Calculated properties

compound	symmetry	case	measured	functional	theoretical band gap [eV]
orthorhombic AsNb<sub>2</sub>P	Imm2, No. 44	under uniaxial strain of -1% in the [100] direction	-	DFT (LDA)	0.00
YNbO4	P-4m2	-	YNbO4 (monoclinic fergusonite, C2/c): band gap 4.56 eV (powder, 300 K, diffuse reflectance)	revPBE	1.66
cuprite copper(I) oxide	-	(001)-plane biaxial strain: +1.5%	unstrained Cu2O (Pn-3m): band gap 2.0 eV (bulk)	DFT-PBEsol	0.47
trigonal indium gallium antimonide In<sub>3</sub>GaSb<sub>4</sub>	P3m1, No. 156	(0001)-plane biaxial strain: +3%	-	TPSS	0.00